Simulation summary

LDA run on nevskite (BiSe) (space group P-3m1), -0.8% biaxial strain in the (0001) plane finished: strain energy per atom = 0.983 meV/atom, direction-averaged in-plane stress σ_ip (positive for tension) = -0.673 GPa
LDA run on BiMn₂As (space group No. 187) finished: cell volume per atom = 17.9 Å3/atom
r2SCAN run on K3NaO2 (space group Pn-3m), at 4 GPa finished: lattice constant a = 6.025 Å, volumetric mass density = 2.616 g/cm³, mean nearest-neighbor separation = 2.609 Å, mean Na-site bond distance (CN = 4) = 2.609 Å
PBE+U run on Mn₂Fe₂BaO₈ (space group No. 148) finished: highest spin magnetic moment among all atomic sites = 4.130 Bohr magnetons
PBE run on Mo₂VN₃ (space group No. 194) finished: enthalpy of formation = -0.84 eV per atom
PET-MAD-S 1.6+D3(BJ) (machine-learned potential) run on InBNAs (space group No. 187) finished: elastic modulus C44 = 6.47 GPa, ν_H = 0.288
PET-OMat-S (machine-learned potential) run on ordered Cd₀.₅Hg₀.₅Se (space group No. 115) finished: bulk modulus B_0 = 43 GPa
PBEsol run on Ge3Si3N8 (space group R3), on the lattice of Hf3Si3N8 finished: mean nearest-neighbor separation = 1.797 Å, mean Ge-site bond distance (CN = 4) = 1.928 Å
PBEsol run on cubic strontium titanium trioxide (space group No. 221), uniaxial strain ε = -2% along [001] finished: cell volume per atom = 11.7 Å3/atom; vs experiment: unstrained SrTiO3 (Pm-3m): volume = 11.85 Å³/atom (diffraction)
PBEsol run on NbMg₁₄Ca (space group No. 187), -1.6% equibiaxial strain in (0001) finished: strain perpendicular to the (0001) plane = 0.671 %
GFN1-xTB (tight binding) run on Ga₃NO₃ (space group No. 176), +2.4% equibiaxial strain in (101̄0) finished: cell volume per atom = 14.4 Å3/atom
PBEsol run on ordered W₀.₅Mo₀.₅O₃ (space group No. 139), +1.5% equibiaxial strain in (100) finished: lattice parameter c = 15.45 Å, volumetric mass density = 5.588 g/cm³, mean nearest-neighbor separation = 1.876 Å, shortest W–X distance (X in the first shell) = 1.848 Å, distance from tungsten to the furthest atom in its first coordination sphere = 1.960 Å, strain perpendicular to the (100) plane = -1.167 %
PBE run on barium iron tantalate (space group No. 123) (remark: not the ground state) finished: magnetization M = 0.43 μB per atom
PBE0@PBE run on ordered GaTe₀.₂₅Se₀.₂₅S₀.₅, freestanding sheet, +2% in-plane biaxial strain finished: calculated energy gap = 2.84 eV
r2SCAN run on tantalum(IV) oxide (space group No. 205) finished: enthalpy of formation = -2.57 eV per atom
CHGNet 0.3.0 (machine-learned potential) run on GeSi2N4 (space group Imma), +2.4% uniaxial strain along [100] finished: strain energy per atom = 5.094 meV/atom, uniaxial stress σ (positive in tension) = 7.582 GPa
HSE06 run on HfMg₂SiO₆ (space group No. 146) finished: calculated energy gap = 6.52 eV
HSE06@PBE run on rhombohedral perovskite cesium tribromogermanate, strained +0.75% in shear between [0001] and [112̄0] finished: calculated energy gap = 0.96 eV
GW (G₀W₀@PBE) run on Ge4S2SeTe (space group Pm) finished: calculated lowest direct bandgap = 1.091 eV
vdW-DF-cx run on MnPtSTe (space group No. 160) (remark: doubtful: it includes the strain energy of another functional's geometry) finished: enthalpy of formation = -0.12 eV per atom
GFN1-xTB (tight binding) run on 4H-germanium, +1.2% equibiaxial strain in (0001) finished: strain energy per atom = 3.001 meV/atom, direction-averaged in-plane stress σ_ip (positive for tension) = 1.573 GPa
PET-OMat-S (machine-learned potential) run on CrTiC₂ (space group No. 166), uniaxial strain ε = -1.2% along [0001] (remark: without LO-TO splitting) finished: highest phonon wavenumber at q = 0 (without LO–TO splitting) = 692 1/cm
PET-OMAD-S (machine-learned potential) run on BAlN₂ (space group No. 156) finished: cell volume per atom = 8.2 Å3/atom
PBE0 run on zinc telluride, uniaxial strain ε = -1.5% along [110] finished: calculated lowest direct bandgap = 2.572 eV; vs experiment: unstrained ZnTe (F-43m): band gap = 2.39 eV (2 K)
PBE run on antifluorite dimagnesium silicide finished: calculated lowest direct bandgap = 1.851 eV; vs experiment: smallest direct gap = 2.17 eV
rigid-ion Morse (force field) run on Ba3SrZr2O8 (space group Amm2), +1.5% uniaxial strain along [001] finished: strain energy per atom = 1.991 meV/atom, uniaxial stress σ (positive in tension) = 2.488 GPa
r2SCAN run on NiCu₃ (space group No. 139), uniaxially strained by +2% along [100], zero transverse strain (remark: doubtful: the average over energy may be far from the value at the Fermi level itself, and can even change the other way) finished: N(E) within ~0.2 eV of E_F = 0.434 states/eV per atom
LDA run on rocksalt iron monoxide, +1.6% equibiaxial strain in (111) finished: magnetization M = 2.00 μB per atom
PBEsol run on alpha-NaFeO2-type LiInSe2 (space group R-3m) (remark: doubtful: it includes the strain energy of another functional's geometry) finished: energy relative to the Pna21 phase = -0.340 meV/atom
PBEsol run on As₂FeGaO₆ (space group No. 146) finished: enthalpy of formation = -1.35 eV per atom
PET-MAD-S 1.6 (machine-learned potential) run on Cu₂Pt (space group No. 12), +2% equibiaxial strain in (001) finished: strain energy per atom = 8.837 meV/atom, direction-averaged in-plane stress σ_ip (positive for tension) = 5.448 GPa
PET-MAD-S 1.6 (machine-learned potential) run on Li₂I₃ (space group No. 167) finished: enthalpy of formation = -1.10 eV per atom